[hybrid DFT (HSE06)] stannite Cu2CdSnS4 (I-42m): theoretical energy gap = 1.19 eV; vs experimental value: band gap = 1.38 eV
[AM05] alpha-VIr (Cmmm), -2.4% uniaxial strain along [010]: theoretical energy gap = 0.00 eV
[DFT (r2SCAN)] Ca2MgBiAs (Cmc21): theoretical energy gap = 0.92 eV
[PBE0] AlZn2SbSO5 (P1): theoretical energy gap = 3.11 eV
[r²SCAN+rVV10] Ti2S3Se (Pm): theoretical energy gap = 0.00 eV
[hybrid DFT (HSE06)] MoO3 (Pbcm): theoretical energy gap = 2.62 eV; vs experimental value: MoO3 (Pnma): band gap = 2.9 eV
[HSE12s] YPt6B2 (P6/mmm), on the lattice of CaPt6B2: theoretical energy gap = 0.00 eV
[evGW@r²SCAN] monoclinic VBiO4: theoretical energy gap = 4.24 eV
[hybrid DFT (HSE06)] La2GaSi2 (Immm): theoretical energy gap = 0.00 eV
[hybrid DFT (HSE06)] GeInF5 (C2/c), on the lattice of GeBiF5: theoretical energy gap = 4.39 eV
[r²SCAN+D3(BJ)-ATM] Ruddlesden-Popper Sr2TiO4 (I4/mmm), +3.6% shear strain between [110] and [001]: theoretical energy gap = 2.43 eV; vs experimental value: Sr2TiO4 (I4/mmm): optical gap = 3.46 eV (from a Tauc plot for an indirect gap, at an unstated temperature, by diffuse reflectance, on a powder)
[hybrid DFT (HSE06)] IrCo2Al2Ga (I4/mmm): theoretical energy gap = 0.00 eV
[vdW-DF2] AgZnCl3 (Cmc21): theoretical energy gap = 2.06 eV
[vdW-DF-cx] Rb2BiSbO4 (C2), +3% uniaxial strain along [100] (remark: doubtful: it relaxed to a cell whose proportions differ from the given one's by over 8%): theoretical energy gap = 1.72 eV
[rev-vdW-DF2] CsCuCl2 (P4/nmm): theoretical energy gap = 1.27 eV
[MS-PBEl] Au3Sb (I4/mmm): theoretical energy gap = 0.00 eV